Calculations on Ge2TaZr (space group P4/mmm) with DFT-PBEsol yield a bulk modulus K of 141 GPa.

With DFT-PBEsol, we obtain for LiNi2Si (space group Fm-3m) a bulk modulus K of 165 GPa.

With DFT-r2SCAN, we obtain for rock-salt CTi (at 3 GPa) an electron mean free path λ (300 K) of 24.40 nm.

With SevenNet-l3i5 (machine-learned potential), we obtain for WVN (space group R3m) (remark: without LO-TO splitting) an ω_max(Γ) of 468 cm-1.

Calculations on rutile O2Ru with DFT-r2SCAN yield a phonon-limited basal-plane resistivity at 300 K of 30.95 μΩ·cm, a c-axis electron-phonon resistivity at 300 K of 36.66 μΩ·cm, an electron-phonon coupling constant λ of 0.651 and an electron mean free path λ (300 K) of 5.522 nm. Measurements on it find a resistivity of 50 μΩ cm and a resistivity of 36 μΩ cm (along c, 295 K, AC four-probe).

Calculations on zinc-blende ZnSe (space group F-43m) (at 4 GPa) with DFT-PBEsol yield a bulk modulus K of 83 GPa. Measurements on ZnSe (zincblende, F-43m) at ambient pressure find a bulk modulus of 62.4 GPa.

With vdW-DF-C09, we obtain for AgAuMg2 (space group P4/mmm) a volume per atom of 17.6 Å3/atom.

With PW91, we obtain for AlN2Sc (space group P3m1) (+2.4% biaxial strain in the (0001) plane) a computed band gap of 2.90 eV.

With DFT-PBE, we obtain for AuIn2 (space group Fm-3m) (-1% uniaxial strain along [110]) a volume per atom of 24.8 Å3/atom. In experiments on unstrained AuIn2 (Fm-3m), the volume is 22.91 Å³/atom (diffraction).

With DFT-PBEsol, we obtain for TiSiC2 (space group P-4m2) a directional harmonic mean hole mass ⟨1/m_h*⟩⁻¹ of 1.182 m₀, a Voigt–Reuss–Hill shear modulus of 57.23 GPa, a Hill-averaged Young's modulus of 156.0 GPa, a second-order elastic constant C11 of 357.9 GPa and a second-order elastic constant C12 of 67.36 GPa.

With LDA (VWN), we obtain for CoV3 (space group Pm-3n) (on the lattice of V3Ir) a maximum local spin moment of 0.000 μB.

Calculations on O2Si (space group I4_1/amd) with revPBE (remark: doubtful: it includes the strain energy of another functional's geometry) yield a total energy with respect to the rutile-type structure of 49.31 meV atom⁻¹.

With PET-MAD-S 1.6 (machine-learned potential), we obtain for MoNb2Ru (space group P4/mmm) a bulk modulus K of 178 GPa.

Calculations on B2NP (space group P3m1) with DFT-PBE yield a volume per atom of 8.9 Å3/atom.

With DFT-r2SCAN, we obtain for L12 Pt3Sn (+2% biaxial strain in the (001) plane, other dimensions held) a computed band gap of 0.00 eV.

With DFT-PBEsol, we obtain for TaNbC2 (space group P-6m2) (remark: without LO-TO splitting) an ω_max(Γ) of 688 cm-1.

Calculations on Ti (space group P6/mmm) with DFT-PBEsol yield an electronic density of states near the Fermi level (within about 0.2 eV) of 0.962 states/eV per atom, an average Fermi velocity of 2.346 10⁵ m/s, a Voigt–Reuss–Hill shear modulus of 64.28 GPa, a Hill-averaged Young's modulus of 163.6 GPa, a second-order elastic constant C11 of 206.5 GPa and a second-order elastic constant C12 of 87.45 GPa. In experiments on Ti (P6/mmm), the shear modulus is 60 GPa (polycrystal, resonant ultrasound), the Young's modulus is 152 GPa (polycrystal, resonant ultrasound), the C11 is 178.9 GPa (300 K, measured polycrystal stiffness) and the C12 is 90.2 GPa (300 K, measured polycrystal stiffness).

With DFT-PBEsol, we obtain for ZnTe (space group F-43m) a Poisson's ratio (Hill) of 0.298, an aggregate compressional wave velocity V_P of 3.830 km/s, a polycrystalline shear wave velocity of 2.053 km/s and a θ_D^el of 224.9 K. In experiments on ZnTe (F-43m), the Poisson's ratio is 0.3, the longitudinal speed of sound is 3.8 km/s (298 K) and the Debye temperature is 223 K.

Calculations on Pt3Zn (space group Pm-3m) (on the lattice of Pt3Sn) with DFT-PBEsol yield an intrinsic resistivity at 300 K of 24.3 μΩ·cm.

Calculations on S2TlY (space group R-3m) with DFT-PBEsol yield a volume per atom of 25.0 Å3/atom.

With PET-OMAD-S (machine-learned potential), we obtain for antifluorite Na2Se (+0.5% biaxial strain in the (111) plane) a κ_l,avg (300 K) of 3.256 W m⁻¹ K⁻¹, a basal-plane (⊥ c) lattice thermal conductivity at T = 300 K of 3.205 W m⁻¹ K⁻¹, a phonon thermal conductivity along the c-axis at 300 K of 3.357 W m⁻¹ K⁻¹ and an average lattice thermal conductivity of the isotopically pure crystal at 300 K of 3.284 W m⁻¹ K⁻¹.

With DFT-PBEsol, we obtain for Al2Mo (space group P4/mmm) an intrinsic resistivity at 300 K of 20.2 μΩ·cm. In experiments on Al2Mo (phase not stated), the resistivity is 241 μΩ cm (293 K).

With DFT-PBEsol, we obtain for diamond (C) (-2% biaxial strain in the (001) plane) a static k value of 5.8. As measured, unstrained C (diamond, Fd-3m) has a static permittivity of 5.7 (CVD).

With DFT-PBEsol, we obtain for wurtzite CSi a directional harmonic mean hole mass ⟨1/m_h*⟩⁻¹ of 0.719 m₀. As measured, CSi (α, P63mc) has a hole mass of 1 m_e (weighted average).